Simulation summary

orthorhombic Ga2Al2AsP3 (Fmm2, #42), under uniaxial strain of +1% in the [010] direction | SevenNet-l3i5 (machine-learned potential) | energy relative to the unstrained cell: 0.662 meV/atom | uniaxial stress, positive in tension: 0.991 GPa
hexagonal Hf3Al3C5 (P63/mmc, #194), (0001) plane strained biaxially by +0.5% | PBEsol | strain normal to the (0001) plane: -0.255 %
rhombohedral MgBi2TiO6 (R3, #146) | LDA | mean electron effective mass: 0.88 electron masses
CdZnCl4, sheet, +1.2% biaxial strain in its plane | PBE | theoretical smallest direct gap: 3.956 eV
rutile germanium oxide, under uniaxial strain of +2% in the [001] direction | PET-OMat-S+D3(BJ) (machine-learned potential) (remark: without LO-TO splitting) | highest zone-center phonon frequency: 794 cm⁻¹ [experiment: unstrained GeO2 (rutile, P42/mnm): highest zone-centre phonon = 870 cm⁻¹ (single crystal, B2g, Raman)]
hexagonal HfAuGa (P-6m2, #187) | AM05 (remark: doubtful: it includes the strain energy of another functional's geometry) | formation energy: -0.6 eV per atom
rhombohedral AsSbSTe2 (R3m, #160), 3 GPa | PBE+D3(BJ) (remark: without LO-TO splitting) | highest zone-center phonon frequency: 219 cm⁻¹
L21 VFe2Al | PBEsol | theoretical band gap: 0.0 eV
B2NP (P-6m2) | r²SCAN+D3(BJ) (remark: doubtful) | formation energy: 0.1 eV per atom
Mg2YCAs (P4mm) | PBEsol (remark: doubtful: it relaxed to a cell whose proportions differ from the given one's by over 8%) | formation energy: -0.5 eV per atom
rhombohedral CdHgSTe (R3m, #160), 1 GPa | PBE | volume: 31 Å³ per atom
1T-platinum ditelluride, 4.5 GPa | r²SCAN+rVV10 | volume: 23 Å³ per atom [experiment: PtTe2 (P-3m1) at ambient pressure: volume = 24.43 Å³/atom (diffraction)]
molybdenum ditelluride, 2D sheet | HSE06 | theoretical band gap: 1.7 eV
Mg2ZnPAs (P3m1) | LDA | volume: 19 Å³ per atom
hexagonal LiMg7 (P-6m2, #187), (0001) plane strained biaxially by +0.5% | PBEsol | lowest optical phonon at the zone centre (negative if imaginary): 99.63 cm⁻¹
orthorhombic YScInN3 (Imm2, #44), lattice parameters set to YScGaN3 values | PBEsol | hole mass (harmonic mean over directions): 0.546 m_e
monoclinic BiSbTe3 (Cm, #8) | r²SCAN+rVV10 (remark: doubtful: it includes the strain energy of another functional's geometry) | energy relative to the P2/m order: 1.514 meV/atom
HfSe2, sheet | PBE | hole mass (harmonic mean over directions): 0.182 m_e
Cu2SSe (P3m1), +2% biaxial strain in the (0001) plane | PBE | density of states within about 0.4 eV of the Fermi level: 0.351 states/eV per atom
tetragonal Na5CoSO2 (P4/mmm, #123), (001) plane strained biaxially by -1.5% | PBE (remark: without LO-TO splitting) | highest zone-center phonon frequency: 724 cm⁻¹
trigonal In3GaSe3S (P3m1, #156), (0001) plane strained biaxially by +1% | r²SCAN+D3(BJ) | strain normal to the (0001) plane: -0.649 %
half-Heusler NbCoSb, (001) plane strained biaxially by +2.4% | LDA | mean Fermi velocity: 2.034 10⁵ m/s | energy relative to the unstrained cell: 18.98 meV/atom | mean in-plane stress, positive in tension: 7.211 GPa
tetragonal Nb2CN (I4/mmm, #139) | PET-OMAD-S (machine-learned potential) | formation energy: -0.9 eV per atom
tetragonal SrPbNb2O6 (P4/mmm, #123) | PBEsol | formation energy: -2.5 eV per atom